First-principles data

Sc<sub>4</sub>Mo<sub>5</sub>C<sub>9</sub> (P-6m2, No. 187) by r²SCAN -> G 174 GPa, modulus of elasticity in tension 427 GPa
L12 Pt3Ga (Pm-3m), (221) surface by r²SCAN -> surface energy per unit area 1.73 J/m^2
HgCl<sub>2</sub> (mercury(II) chloride) (P6<sub>3</sub>/mmc, No. 194) by HSE06+D3 -> magnetization M 0.00 μ_B/atom
NiMnCr<sub>2</sub>O<sub>6</sub> (R3, No. 146), temperature: 300, mass of: Mn, mass: 72.6 by Boltzmann equation in r2SCAN+U, with Mn's mass set to 72.6 -> mean fractional linewidth ⟨Γ/ω⟩ at room temperature from the phonon BTE (r2SCAN+U, one element assigned a different mass) 0.63 %, relative coherence contribution to the lattice thermal conductivity at room temperature (BTE, r2SCAN+U, mass of one element modified) 0.65 %, four-phonon scattering fraction for heat-carrying phonons at room temperature (BTE, r2SCAN+U, one element's mass changed) 1.9 %, phonon mean free path at 50% cumulative lattice thermal conductivity at room temperature (BTE, r2SCAN+U, one element's mass changed) 93.9 nm
GeAs4 (R-3m) by rev-vdW-DF2 -> formation energy per atom 0.11 eV/atom
Ti<sub>2</sub>AlO (P6<sub>3</sub>/mmc, No. 194) by r2SCAN+rVV10 -> mass density 4.53 g/cm^3, decomposition energy (negative if stable) 63 meV per atom, atomisation energy per atom 5.74 eV/atom, electronic DOS g(E<sub>F</sub>) 0.59 per eV per atom
rhombohedral tricalcium silicate (R3m, No. 160) by r2SCAN, at 300 K with vibrations -> r2SCAN volume at room temperature including vibrational effects 13.80 Å³ per atom; vs experimental value: volume = 13.10 Å³/atom (diffraction)
MgWMoN<sub>4</sub> (R3m, No. 160), temperature: 300 by Boltzmann equation in r2SCAN -> Tr(κ<sub>L</sub>)/3 (r2SCAN, T = 300 K) 74.6 W/mK, smallest principal value of the lattice thermal conductivity tensor at room temperature from the Boltzmann transport equation with r²SCAN 23.29 W/mK, ratio of largest to smallest principal lattice thermal conductivity at room temperature from the phonon Boltzmann equation at the r²SCAN level 4.30, mean relative phonon linewidth at room temperature (BTE, r2SCAN) 0.36 %, wave-like tunneling fraction of the lattice thermal conductivity at room temperature from the Boltzmann transport equation with r2SCAN 0.11 %
Cu<sub>2</sub>MgHfO<sub>4</sub> (Pnnm, No. 58), temperature: 300 by Boltzmann equation in r2SCAN+U -> r2SCAN+U BTE lattice thermal conductivity κ<sub>lat</sub> at room temperature, averaged over x, y and z 7.22 W/mK, r2SCAN+U phonon thermal conductivity at room temperature in the direction of poorest heat conduction 6.10 W/mK, κ<sub>lat</sub> anisotropy ratio (max/min) at room temperature from BTE calculations using r2SCAN with a Hubbard U correction 1.48, mean phonon Γ/ω at room temperature (r2SCAN+U BTE) 2.07 %, κ<sub>C</sub>/(κ<sub>P</sub> + κ<sub>C</sub>) at room temperature (r2SCAN+U phonon BTE) 3.91 %
FeCo3 (Pm-3m) by r²SCAN -> magnetization M 2.04 μ_B/atom
Ti<sub>2</sub>N<sub>2</sub>F (I4/mmm, No. 139) by GGA-PBEsol -> volume 10.3 Å³ per atom
Ho3Zr2Al4 (P63/mcm) by r²SCAN -> intermediate-to-maximum principal plasma frequency ratio 0.64, solar-weighted absorptance of a planar surface 42 %, daylight transmittance at a film thickness of 10 nm 31 %, localized surface plasmon resonance quality factor −ε<sub>1</sub>/ε<sub>2</sub> at 633 nm 0.24, reflectance R at λ = 633 nm 57 %, variation of reflectance R with polarisation at 633 nm 0 points
chalcopyrite zinc tin nitride (I-42d, No. 122), temperature: 300, grain: 20 by r²SCAN -> c-axis κ<sub>lat</sub> at room temperature from first-principles Boltzmann transport (r²SCAN) 51.86 W/mK
Mo<sub>6</sub>O<sub>3</sub>Br<sub>8</sub> (Pm-3m, No. 221) by r2SCAN, for the best-conducting or the mean polarisation (remark: above a zero of ε1 at 0.62 eV that is too damped to count) -> E<sub>pl</sub> of the lowest plasmon mode (best-conducting or average polarization) 9.11 eV
BaCuO2 (Cmcm) by r2SCAN+U -> calculated minimum direct energy gap 1.64 eV
WMoTe2Se2 (P-6m2) by rev-vdW-DF2 -> formation energy per atom -0.37 eV/atom
(11-22)-oriented AlB2-type niobium diboride surface by r²SCAN -> WF 4.32 eV; vs experimental value: NbB2 (P6/mmm): work function = 3.65 eV (probably effective work function, type uncertain, thermionic emission)
Ba<sub>7</sub>Bi<sub>8</sub>O<sub>24</sub> (P-4m2, No. 115) by r²SCAN -> calculated band gap E<sub>g</sub> 0.00 eV
Gd<sub>3</sub>AsO<sub>3</sub> (C2/m, No. 12), temperature: 300 by r²SCAN (remark: without scattering by spins) -> lattice thermal conductivity along the most conductive direction at room temperature (BTE, r2SCAN) 4.07 W/mK, Tr(κ<sub>L</sub>)/3 of the isotopically pure material at room temperature (BTE, r2SCAN functional) 2.75 W/mK, lattice contribution to the thermal conductivity along a at room temperature (Boltzmann transport, r2SCAN functional) 2.26 W/mK, κ<sub>lat</sub>,b (300 K, BTE, r2SCAN) 4.07 W/mK, c-axis κ<sub>lat</sub> at room temperature from first-principles Boltzmann transport (r²SCAN) 1.96 W/mK
In2AsTe (R-3m) by r2SCAN+rVV10 -> G 35 GPa, modulus of elasticity in tension 90 GPa
(310)-oriented Be<sub>2</sub>ClF<sub>7</sub> surface (Cc, No. 9) by r2SCAN+rVV10 -> surface energy per unit area 0.42 J/m^2
Be2Mn2Al3Ir5Se16 (P2/m) by HSE -> calculated band gap E<sub>g</sub> 1.64 eV
BaHgSnP2 (Cc) by r2SCANh -> formation energy per atom -0.59 eV/atom
ThOs<sub>2</sub>P<sub>2</sub> (P3<sub>2</sub>21, No. 154) by HSE -> calculated minimum direct energy gap 0.72 eV
Ga<sub>3</sub>AlN<sub>4</sub> (Pmn2<sub>1</sub>, No. 31), temperature: 300 by Boltzmann equation in r2SCAN -> κ<sub>l</sub>,avg (300 K, phonon BTE, r2SCAN) 131.92 W/mK, lattice thermal conductivity along the least conductive direction at room temperature (r2SCAN) 128 W/mK, ratio of largest to smallest principal lattice thermal conductivity at room temperature from the phonon Boltzmann equation at the r²SCAN level 1.04, mean relative phonon linewidth at room temperature (BTE, r2SCAN) 0.33 %, wave-like tunneling fraction of the lattice thermal conductivity at room temperature from the Boltzmann transport equation with r2SCAN 0.12 %
TiW7PdBi (P4/nmm) by r²SCAN -> formation energy per atom -0.12 eV/atom
Na<sub>3</sub>IrB (P4/nmm, No. 129) by r²SCAN -> G 19 GPa, modulus of elasticity in tension 44 GPa
MgGaAlO4 (Imma) by r²SCAN -> incompressibility 196 GPa
marcasite-type osmium ditelluride by r²SCAN -> mass density 10.61 g/cm^3, decomposition energy (negative if stable) -146 meV per atom, atomisation energy per atom 4.37 eV/atom
(100)-oriented Nb<sub>2</sub>B surface (P4<sub>2</sub>/mnm, No. 136) by r²SCAN -> WF 4.46 eV
Rb<sub>2</sub>WO<sub>3</sub>(SeO<sub>3</sub>) (Pnma, No. 62), (001) slab by r²SCAN (remark: may be polar) -> surface energy per unit area 0.91 J/m^2
Cs3KSnO4 (P21/c) by r²SCAN -> G 12 GPa, modulus of elasticity in tension 32 GPa